CdHgSe2 (P3m1, No. 156), (11-20) surface plane, 4.4 Å film by LDA => computed band gap E_g 1.63 eV
CuZnAsBr (R3m, No. 160), isolated sheet, 1 layer by PBE+D3(BJ) => density of states within about 0.2 eV of the Fermi energy 0.248 states/eV per atom
TaSiC2 (R3m), (11-20) surface, 6.4 Å film by r²SCAN (remark: doubtful: it includes the strain energy of another functional's geometry) => surface formation energy 1.92 J/m^2
trigonal tellurium (P3121, No. 152) by PBE+D3(BJ) (remark: doubtful) => elastic tensor component C44 41.18 GPa, isotropic Poisson ratio (VRH) 0.268; vs experiment: C44 = 31.4 GPa (trigonal, adiabatic), Poisson's ratio = 0.33 (hexagonal)
hcp Cu (P63/mmc), (0001) surface, 6.2 Å film by revPBE (remark: doubtful) => density of states within about 0.2 eV of the Fermi energy 0.362 states/eV per atom
MgZn2O3 (Imm2), (010) surface, 9.7 Å film by HSE06@PBE => computed direct band gap 3.546 eV; vs experiment: MgZn2O3 (alloy, P63mc): band gap = 3.99 eV (film, optical transmission)
dilithium cuprate (Immm, No. 71), neutral vacant O site, 25-atom cell, from the pure elements by MACE-MPA-0+D3(BJ) (machine-learned potential) => formation energy E_f 3.08 eV
TiMo3CN3 (P3m1, No. 156) by PET-MAD-S 1.6 (machine-learned potential) => G_VRH 158.4 GPa, polycrystalline Young's modulus (Hill) 396.8 GPa, elastic tensor component C11 451.3 GPa, elastic tensor component C12 158.2 GPa, elastic tensor component C13 163.7 GPa, elastic tensor component C33 539.4 GPa